compound & symmetry & case & functional & remark & result & expt. \\
\hline
La2Ir & P-3m1 & (10-10) surface, 7.3 Å film & PBEsol & - & near-Fermi-level density of states (DOS, window half-width ≈ 0.2 eV) 1.449 states/eV per atom & - \\
MgPt3 & Pm-3m & - & r2SCAN & - & heat of formation -0.63 eV atom⁻¹ & formation enthalpy = -178 kJ/mol (powder, 298 K, solution calorimetry in tin) \\
Sr2Bi2O5 & Pnma & Ti substituting for Bi (site 2 of 2), 1 in 8 & PBEsol & - & net spin magnetic moment per cell 1 Bohr magnetons; largest atomic spin magnetic moment 0.283 Bohr magnetons & - \\
zinc-blende AlAs & F-43m & neutral Al vacancy, 54-atom cell & PBEsol & doubtful: the moment doesn't fit the electron count, so bands are partly filled on this k-mesh & calculated largest eigenvalue gap in the neighborhood of the Fermi level 1.032 eV; calculated HOMO-LUMO gap 0.000 eV & undoped AlAs (cubic, F-43m): band gap = 2.16 eV (indirect) \\
LiNbO3-type zinc metagermanate & R3c & boron on the germanium site (B(Ge)), 1 in 8 & r2SCAN & - & substitution energy E_sub 0.94 eV & - \\
La2AgIr3Ge4 & C222 & neutral germanium on the iridium site (Ge(Ir)) (4-fold site), 30-atom cell & r2SCAN & - & near-Fermi-level density of states (DOS, window half-width ≈ 0.4 eV) 0.491 states/eV per atom & - \\
LuCu2Si2 & I4/mmm & neutral silicon vacancy (V(Si)), 25-atom cell, from the pure elements & r²SCAN+D3(BJ)-ATM & - & defect formation enthalpy ΔHf 2.23 eV & - \\
Ru4Cu3O12 & Im-3 & sulfur on the oxygen site (S(O)), 1 in 24 & HISS+SOC & - & near-Fermi-level density of states (DOS, window half-width ≈ 0.4 eV) 0.054 states/eV per atom & - \\
InAl5N5P & P3m1 & neutral phosphorus on the aluminum site (P(Al)) (site 5 of 5), 48-atom cell & r2SCAN & - & average outward displacement of the defect's nearest neighbors -0.190 angstrom; largest displacement magnitude among host-lattice atoms 0.455 angstrom & - \\
KHgSe & C2/m & (001) surface plane, 21.7 Å film & r2SCAN & - & average nearest-neighbor distance 2.942 angstrom; slab thickness d between the centres of the outermost atoms 19.02 angstrom; minimum distance between any two atoms 2.739 angstrom & - \\
ScZr2Ni2 & P4/mbm & (100) surface plane, 14.5 Å film & PBEsol & - & electron work function 3.85 eV & - \\
Mo2NiAl9 & P1 & neutral Mo-on-Al antisite (site 5 of 5), 36-atom cell & HSE06 & - & near-Fermi-level density of states (DOS, window half-width ≈ 0.4 eV) 0.331 states/eV per atom & - \\